{"compound": "tetragonal SrSiN2", "space_group": "I-42d", "method": "TASK", "computed band gap E_g [eV]": 4.7, "lab value": "SrSiN2 (P21/c): band gap = 4.2 eV (powder, diffuse reflectance)"}
{"compound": "rhombohedral TiLi2TeO6", "space_group": "R3", "method": "PBEsol", "computed band gap E_g [eV]": 2.8, "lab value": "TiLi2TeO6 (Pnn2): band gap = 3.67 eV"}
{"compound": "KNaCa2Cl2Br4", "space_group": "Amm2", "method": "HSE06", "computed band gap E_g [eV]": 5.6}
{"compound": "tetragonal GaMgP", "space_group": "P4/nmm", "method": "r²SCAN+D4", "computed band gap E_g [eV]": 0.0}
{"compound": "orthorhombic Pt3Cs2Te4", "space_group": "Fmmm", "method": "DD-r²SCANH", "computed band gap E_g [eV]": 1.9}
{"compound": "InGa2Al2N5", "space_group": "Cm", "method": "HLE16", "computed band gap E_g [eV]": 2.3}
{"compound": "trigonal Ga3InPSb3", "space_group": "P3m1", "system": "+2% uniaxial strain along [0001]", "method": "HSE12+SOC", "computed band gap E_g [eV]": 0.3}
{"compound": "Ca6GeO8", "space_group": "Fm-3m", "method": "DD-r²SCANH", "computed band gap E_g [eV]": 5.8}
{"compound": "orthorhombic HgCd2S2Te", "space_group": "Imm2", "system": "+1.5% biaxial strain in the (010) plane", "method": "HSE06", "computed band gap E_g [eV]": 0.9}
{"compound": "trigonal IrLiO2", "space_group": "P-3m1", "method": "HSE06", "computed band gap E_g [eV]": 3.4}
{"compound": "ScZr2MgN", "space_group": "P4/mmm", "system": "on the lattice of ScZr2ZnN", "method": "r²SCAN+D3(BJ)+SOC", "computed band gap E_g [eV]": 0.0}
{"compound": "In2Ga2AlSb5", "space_group": "Imm2", "method": "GW (G₀W₀@HSE06)", "computed band gap E_g [eV]": 1.0}
{"compound": "rhombohedral Sn2Si7C", "space_group": "R3m", "system": "+1.5% biaxial strain in the (0001) plane", "method": "r²SCAN+SOC", "computed band gap E_g [eV]": 0.0}
{"compound": "monoclinic SnHf2S4Se2", "space_group": "Cm", "method": "r²SCAN+rVV10+SOC", "computed band gap E_g [eV]": 0.7}
{"compound": "w-BAs", "system": "at 8 GPa", "method": "WC", "computed band gap E_g [eV]": 1.0, "lab value": "BAs (F-43m) at ambient pressure: band gap = 1.8 eV (approximate value)"}
{"compound": "ReMoS3Te", "space_group": "P3m1", "method": "vdW-DF3-opt1", "computed band gap E_g [eV]": 0.0}
{"compound": "scheelite LuNbO4", "space_group": "I41/a", "method": "r²SCAN+rVV10", "computed band gap E_g [eV]": 4.2}
{"compound": "tetragonal NiCoP", "space_group": "P4/nmm", "method": "HSE03", "computed band gap E_g [eV]": 0.0}
{"compound": "hexagonal Al2Zr", "space_group": "P6/mmm", "system": "-4.5% uniaxial strain along [1-100], other dimensions held", "method": "r2SCAN", "computed band gap E_g [eV]": 0.0, "lab value": "unstrained Al2Zr (P63/mmc): band gap = 0 eV (a metal, no gap)"}
{"compound": "monoclinic Ga2Al3La6Ge", "space_group": "C2", "method": "HSE03", "computed band gap E_g [eV]": 0.0}
{"compound": "orthorhombic CuRuWNb", "space_group": "Pmm2", "method": "HSE06", "computed band gap E_g [eV]": 0.0}
{"compound": "orthorhombic FeGeO3", "space_group": "Pmma", "method": "LDA", "computed band gap E_g [eV]": 0.0}
{"compound": "orthorhombic SnBa3S4", "space_group": "Pmm2", "system": "at 8 GPa", "method": "HSE12s+SOC", "computed band gap E_g [eV]": 1.3}
{"compound": "monoclinic AlIn3SbAs3", "space_group": "Cm", "method": "PBE0", "computed band gap E_g [eV]": 1.1}
{"compound": "orthorhombic Li4RbCsF6", "space_group": "Cmmm", "method": "TPSS", "computed band gap E_g [eV]": 7.4}
{"compound": "monoclinic Y2SrF8", "space_group": "C2/m", "system": "-0.5% uniaxial strain along [001]", "method": "HISS", "computed band gap E_g [eV]": 10.6}
{"compound": "triclinic SnZnCu2S3Se", "space_group": "P1", "system": "+1% uniaxial strain along [010]", "method": "r²SCANh", "computed band gap E_g [eV]": 1.0}
{"compound": "Cs2PtCl2Br2", "space_group": "Pmm2", "system": "-3% biaxial strain in the (001) plane, other dimensions held", "method": "LDA", "computed band gap E_g [eV]": 1.7}
{"compound": "CaBi2HfO6", "space_group": "R3", "system": "at 6 GPa", "method": "revM11", "computed band gap E_g [eV]": 9.2}
{"compound": "rhombohedral InBiS2", "space_group": "R3m", "method": "r2SCAN", "remark": "doubtful: this method may have relaxed the cell to another structure than the given one", "computed band gap E_g [eV]": 1.0}
{"compound": "Ti2Nb5", "space_group": "R-3m", "method": "r2SCAN", "computed band gap E_g [eV]": 0.0}
{"compound": "LaYAl2", "space_group": "Amm2", "system": "on the lattice of LaYGa2", "method": "PBEsol", "computed band gap E_g [eV]": 0.0}